[r2SCAN+rVV10] dihafnium selenide (Hf2Se) in Pnnm, no. 58: mass per unit volume = 12.51 g cm⁻³, energy relative to competing phases = 70 meV per atom, energy of cohesion = 6.24 eV atom⁻¹, total density of states (TDOS) at EF = 0.47 per eV per atom
[r2SCAN+rVV10] Cs2HfS3 in Cmcm, no. 63: mass per unit volume = 4.57 g cm⁻³, energy relative to competing phases = -85 meV per atom, energy of cohesion = 4.70 eV atom⁻¹
[r2SCAN+rVV10] CaGa3LaOS6 in P21, no. 4: total magnetic moment per atom = 0.00 Bohr magnetons per atom
[r2SCAN+rVV10] InLi2Pd in F-43m, no. 216: formation enthalpy = -0.50 eV atom⁻¹
[r2SCAN+U with independent particles and r2SCAN+U's gap, where absorption reaches 1 per μm] murdochite-type MnNi6O8 (remark: by direct transitions alone, 0.39 eV above the indirect gap): absorption onset (α = 1 μm⁻¹) = 2.75 eV
[DD-RSH-CAM with spin-orbit coupling] GeO16Si7 in P3121, no. 152: calculated band gap Eg = 10.38 eV
[Slack's formula on r2SCAN+rVV10's elastic constants] Mg2O3Zn in P-3m1, no. 164: κ_lat at room temperature from Slack's equation = 33.2 W/m-K
[r2SCAN+rVV10] AgCd2InS4 in Cm, (31-3) surface: surface formation energy = 0.56 J m-2
[r2SCAN+U+rVV10] Mn2V3O8 in Pca21: total magnetic moment per atom = 1.00 Bohr magnetons per atom
[r2SCAN+rVV10] Ge3SbTe6 in P21/m, no. 11, (10-1)-oriented surface: surface formation energy = 0.25 J m-2
[DFT-r2SCAN] CaGeO5Pb in C2/c, no. 15: total magnetic moment per atom = 0.00 Bohr magnetons per atom
[r2SCAN+rVV10] AgSbTe in C2/m: formation enthalpy = -0.03 eV atom⁻¹
[DFT-r2SCAN] schafarzikite-type CoO4Sb2 (remark: the magnetic order is undecided): maximum magnetic moment on an individual atom = 2.56 μ_B, saturation magnetization = 0.32 T [experiment: ordered moment 3.73 μB (for Co)]
[r2SCAN+rVV10] AsSb2Se2 in C2/m, no. 12: shear modulus = 19 GPa, elastic modulus = 49 GPa
[DFT-HSE06] Al2Mg3N4 in C2/c, no. 15: calculated direct gap Eg^dir = 4.10 eV
[a thermal average over PBEsol's bands (fitted to HSE06's, with spin-orbit coupling)] AlCuSe4Zn2 in I-42m, no. 121: conductivity effective mass of holes from the HSE06 band structure = 0.847 m0
[DFT-r2SCAN] B2MgNi5 in Immm, no. 71, (001)-oriented surface, ISPIN = 1: surface formation energy = 2.11 J m-2
[r2SCAN+rVV10] 2H-molybdenum diselenide in P63/mmc, no. 194: κL along a at room temperature (BTE, r2SCAN) = 49.22 W/m-K, phonon thermal conductivity along b at room temperature from r²SCAN Boltzmann transport calculations = 49.22 W/m-K, lattice thermal conductivity along the c axis at room temperature (BTE, r2SCAN) = 3.13 W/m-K, Λ50 at room temperature (phonon BTE, r2SCAN) = 121.9 nm, Tr(κL)/3 of the isotopically pure material at room temperature (BTE, r2SCAN functional) = 37.17 W/m-K, relative weight of four-phonon processes in the scattering of heat-conducting phonons at room temperature (r2SCAN Boltzmann transport) = 1.9 % [experiment: thermal conductivity 30 W/(m K) (in the basal plane, 295 K, frequency-domain magneto-optical Kerr effect), thermal conductivity 2.5 W/(m K) (along c, 295 K, time-domain thermoreflectance)]
[DFT-r2SCAN] A15 Nb3Al in Pm-3n, (321) surface: surface formation energy = 2.27 J m-2
[DFT-r2SCAN] thorium tungstate (ThW2O8) in C2/c, no. 15: largest principal value of the r2SCAN BTE lattice thermal conductivity tensor at room temperature = 1.19 W/m-K
[r2SCAN+U+rVV10] Cu3MgV4O14 in P1: calculated direct gap Eg^dir = 2.16 eV
[DFT-HSE06] MoO7SeZn2 in P21, no. 4: formation enthalpy = -1.51 eV atom⁻¹
[DFT-r2SCAN] SrFeO4 in I41/a: Λ50 at room temperature (phonon BTE, r2SCAN) = 5.8 nm, relative weight of four-phonon processes in the scattering of heat-conducting phonons at room temperature (r2SCAN Boltzmann transport) = 15.4 %
[r2SCAN+rVV10] FNa2S2V in P-3m1, no. 164 (remark: without scattering by spins): κL along a at room temperature (BTE, r2SCAN) = 5.25 W/m-K, phonon thermal conductivity along b at room temperature from r²SCAN Boltzmann transport calculations = 5.25 W/m-K, lattice thermal conductivity along the c axis at room temperature (BTE, r2SCAN) = 2.46 W/m-K, Tr(κL)/3 of the isotopically pure material at room temperature (BTE, r2SCAN functional) = 4.34 W/m-K, largest principal value of the r2SCAN BTE lattice thermal conductivity tensor at room temperature = 5.25 W/m-K